Computed values

## KNaEuTaO₅ (P4/nmm, #129)
r²SCAN results
volume: 15 Å³ per atom
observed: volume = 14.78 Å³/atom (294 K, diffraction)

## Pr₅Pt₃Au (P6₃/mcm, #193)
r²SCAN results
formation energy: -0.9 eV per atom

## ordered Rb₀.₅K₁.₅PdC₂ (Pm, #6)
r2SCAN+rVV10 results
formation energy: 0.0 eV per atom

## La₂YMn₃O₉ (Pnma, #62)
r2SCAN+U results
volume: 12 Å³ per atom